pyrite-type palladium diselenide / mBEEF / volume: 20.0 Å³/atom; vs experimental value: PdSe2 (Pbca): volume = 21.20 Å³/atom (diffraction)
Cs2Sc2As2O [I4/mmm, tetragonal] / SCAN+rVV10 (remark: doubtful: it includes the strain energy of another functional's geometry) / energy of formation: -1.70 eV/atom
gold(III) chloride [P21/c, monoclinic], under 8 GPa / DFT-LDA / hole mass (harmonic mean over directions): 1.154 m_e
HfPtVS6 [P-31m, trigonal] / v2-sregTM / density of states within about 0.4 eV of the Fermi level: 0.304 states/eV per atom / spin polarisation near the Fermi level: 79.13 % / largest spin moment on one atom: 1.076 μB
Ca2CrO3I [P4/nmm, tetragonal] / rVV10 / Poisson's ratio (Hill average): 0.254
La4SbP2Se [P2/m] / r²SCAN / bulk modulus: 69 GPa
SrCaOsH6 [F-43m, cubic] / MACE-MPA-0 (machine-learned potential) / longitudinal speed of sound in a polycrystal: 4.661 km/s / transverse speed of sound in a polycrystal: 2.749 km/s / elastic Debye temperature: 400.3 K
NaAgGaAlO4 [C2, monoclinic] / HSE / calculated band gap: 2.77 eV
Ag2CuSbSe4 [Pmm2, orthorhombic] / GGA-PBEsol / density of states within about 0.4 eV of the Fermi level: 0.563 states/eV per atom / energy relative to the I-42m order: 54.79 meV/atom
B2Al2NP3 [P3m1, trigonal] / RPA@r2SCAN / energy of formation: -0.56 eV/atom
Pt5Zn [P4/mmm, tetragonal] / WC+SOC / density of states within about 0.2 eV of the Fermi level: 1.152 states/eV per atom
Sc2HfZr3Al6 [C2], Imm2 order with 33% unlike pairs / GGA-PBEsol (remark: doubtful: it relaxed to a cell whose proportions differ from the given one's by over 8%) / density of states within about 0.4 eV of the Fermi level: 0.768 states/eV per atom